First-principles data

crystal & symmetry & functional & volume [Å³ per atom] & lab value \\
\hline
V & Im-3m & GGA-PBEsol & 13.0 & volume = 13.88 Å³/atom (diffraction) \\
tetragonal GaMnNi$_2$ & #139 & MACE-MPA-0 (machine-learned potential) & 12.2 & - \\
NaTl-type LiZn & Fd-3m & GGA-PBE & 14.7 & volume = 15.14 Å³/atom (diffraction) \\
monoclinic Mo$_4$S$_3$Te$_2$Se$_3$ & #6 & rev-vdW-DF2 & 20.8 & - \\
SrPbLa4O8 & Amm2 & BLYP & 18.8 & - \\
hexagonal RuMo & #187 & SevenNet-0 (machine-learned potential) & 14.9 & - \\
orthorhombic Sr2Ge & Pnma & MACE-MPA-0+D3(BJ) (machine-learned potential) & 32.1 & volume = 33.67 Å³/atom (diffraction) \\
monoclinic In$_2$SeS & #8 & r²SCAN+rVV10 & 28.0 & - \\
CeMg2Si2-type Pd$_2$BaAs$_2$ & - & r²SCAN & 22.3 & - \\
monoclinic Cd$_2$Zn$_2$MgO$_5$ & #8 & SevenNet-0 (machine-learned potential) & 14.1 & - \\
spinel iron diindium tetrasulfide & - & MACE-MPA-0 (machine-learned potential) & 21.7 & - \\
monoclinic B$_2$PN & #8 & LDA & 8.4 & - \\
monoclinic TiZrSe$_2$Te$_2$ & #6 & LDA & 24.5 & - \\
tetragonal Zr$_2$HfN$_3$ & #139 & rev-vdW-DF2 & 11.9 & - \\
GaPSe4 & I-4 & PET-OMat-S (machine-learned potential) & 28.2 & - \\
monoclinic titanium(IV) bromide & #15 & r²SCAN+D3(BJ) & 29.3 & TiBr4 (Pa-3): volume = 35.67 Å³/atom (diffraction) \\